Computed values

MACE-MPA-0 (machine-learned potential) predicts that barium stannate (space group #140) has an average volume per atom of 15 A^3/atom. As measured, BaSnO3 (Pm-3m) has a volume of 13.87 Å³/atom (diffraction).

PET-OMat-S (machine-learned potential) gives Ir$_{2}$Si$_{2}$Y (space group #139) an average volume per atom of 17 A^3/atom. Measurements on Ir2Si2Y (P4/nmm) find a volume of 16.12 Å³/atom (293 K, diffraction).

GFN1-xTB (tight binding) predicts that ordered AlP$_{0.5}$As$_{0.5}$ (space group #115) has an average volume per atom of 21 A^3/atom.

PET-OMat-S (machine-learned potential) predicts that ReSiTi (space group #189) has an average volume per atom of 15 A^3/atom.

PET-MAD-S 1.6 (machine-learned potential) gives HfN$_{6}$W$_{3}$Zr$_{2}$ (space group #143) an average volume per atom of 12 A^3/atom.

r2SCAN meta-GGA gives CePrH₆ (space group P4/mmm, tetragonal) an average volume per atom of 10 A^3/atom.

AM05 gives GeO$_{8}$Pb$_{2}$Si (space group #6) an average volume per atom of 12 A^3/atom.

MACE-MPA-0 (machine-learned potential) predicts that zinc silicon nitride (space group #156) has an average volume per atom of 11 A^3/atom.

PET-MAD-S 1.6 (machine-learned potential) predicts that IPZn$_{2}$ (space group #160) has an average volume per atom of 26 A^3/atom.

PET-OMat-S+D3(BJ) (machine-learned potential) predicts that Al$_{2}$NP (space group #160) has an average volume per atom of 15 A^3/atom.

DFT (PBE) predicts that wurtzite indium antimonide has an average volume per atom of 37 A^3/atom. In experiments on InSb (F-43m), the volume is 33.98 Å³/atom (diffraction).

DFT (PBEsol) predicts that Rh3Co2Ni (space group R32) has an average volume per atom of 12 A^3/atom.

DFT (PBEsol) predicts that C54 TiGe2 (space group Fddd) has an average volume per atom of 15 A^3/atom. Experiment gives it a volume of 15.97 Å³/atom (diffraction).

r2SCAN meta-GGA gives F$_{6}$Na$_{2}$Th (space group #189) an average volume per atom of 13 A^3/atom.

PET-MAD-S 1.6 (machine-learned potential) gives As$_{4}$B$_{3}$Ga (space group #215) an average volume per atom of 16 A^3/atom.

DFT (PBE) gives Cd$_{3}$MgSSe$_{2}$Te (space group #6) an average volume per atom of 30 A^3/atom.

PBE+D3(BJ) gives 1T'-molybdenum ditelluride an average volume per atom of 24 A^3/atom. In the lab, MoTe2 (P63/mmc) shows a volume of 24.96 Å³/atom (diffraction).

DFT (PBE) gives GeN$_{4}$O$_{2}$Si$_{3}$ (space group #1) an average volume per atom of 13 A^3/atom.

PW91 predicts that ordered Sc$_{0.5}$In$_{0.5}$N (space group #123) has an average volume per atom of 12 A^3/atom.

MACE-MPA-0+D3(BJ) (machine-learned potential) gives ordered In$_{0.5}$Ga$_{1.5}$O$_{3}$ (space group #146) an average volume per atom of 11 A^3/atom.

vdW-DF-cx predicts that antiperovskite CTlY$_{3}$ (space group #221) has an average volume per atom of 23 A^3/atom.

PET-OMAD-S (machine-learned potential) predicts that Cd$_{8}$MgPd$_{2}$Pt$_{2}$Zn$_{3}$ (space group #42) has an average volume per atom of 17 A^3/atom.

DFT (PBEsol) predicts that B$_{8}$LaLu (space group #26) has an average volume per atom of 10 A^3/atom.

PET-OMAD-S (machine-learned potential) gives Bi$_{2}$Ge$_{2}$Te$_{5}$ (space group #8) an average volume per atom of 31 A^3/atom.